DFT results

1. GaYN₂ (space group P3m1, #156): DFT (r2SCAN) (remark: without LO-TO splitting) top optical phonon 646 cm⁻¹
2. AlB₅P₆ (space group Amm2, #38): DFT (LDA) hole mass (harmonic mean over directions) 0.517 m_e
3. Mn3Fe5 (space group Cmm2), at 3 GPa: MEAM (force field) volume 11.7 Å³ per atom
4. HfSnSi2O8 (space group I-4m2): DFT-PBE bulk modulus 195 GPa
5. copper indium disulfide (CuInS₂) (space group P6₃/mmc, #194): PBEsol+U (remark: without LO-TO splitting) top optical phonon 442 cm⁻¹ [experiment: CuInS2 (I-42d): highest zone-centre phonon 328 cm⁻¹ (infrared spectroscopy)]
6. NbTa₂Si₆ (space group C222, #21): RPBE density of states within about 0.2 eV of the Fermi level 0.368 states/eV per atom
7. edgarbaileyite (Hg₆Si₂O₇), +2% biaxial strain parallel to (010): DFT-PBEsol volume 16.9 Å³ per atom [experiment: unstrained Hg6Si2O7 (C2/m): volume 16.74 Å³/atom (diffraction)]
8. FeRu (space group Pm3̄m, #221), +1% biaxial strain parallel to (001): RPBE net moment 0.00 μB per atom